{"compound": "Cs₂KLa₃Se₆", "space_group": "C2/m", "method": "r2SCAN meta-GGA", "remark": "doubtful", "electron effective mass m* [m_e]": 0.62}
{"compound": "S₄SnW", "space_group": "P6̄m2", "method": "HSE06+D3(BJ)", "lowest optical-branch frequency at the BZ center (negative for an imaginary mode) [cm⁻¹]": -34.17}
{"compound": "CuGaRhTi", "space_group": "F4̄3m", "method": "rMS-RPBEl", "density of states within about 0.2 eV of the Fermi energy [states/eV per atom]": 0.745, "mean Fermi speed [10⁵ m/s]": 3.117}
{"compound": "tantalum trialuminide (TaAl₃)", "space_group": "P4/mmm", "method": "DFT-LDA", "cell volume per atom [Å3/atom]": 15.9, "experimental value": "TaAl3 (I4/mmm): volume = 15.75 Å³/atom (293 K, diffraction)"}
{"compound": "AsB₃PSb", "space_group": "P3m1", "method": "MACE-MPA-0 (machine-learned potential)", "lowest optical-branch frequency at the BZ center (negative for an imaginary mode) [cm⁻¹]": 90.51}
{"compound": "AlInMgSe₄", "space_group": "I4̄", "method": "AM05", "remark": "doubtful", "direction-averaged hole mass m_h (harmonic mean) [m_e]": 1.437}
{"compound": "ClFNa", "space_group": "I4/mmm", "method": "TASK", "theoretical energy gap [eV]": 2.99}
{"compound": "Cu3AsS4", "space_group": "P-43m", "system": "-2% uniaxial strain along [110]", "method": "r2SCAN meta-GGA", "remark": "without LO-TO splitting", "maximum zone-center phonon frequency (no LO-TO splitting) [cm⁻¹]": 329}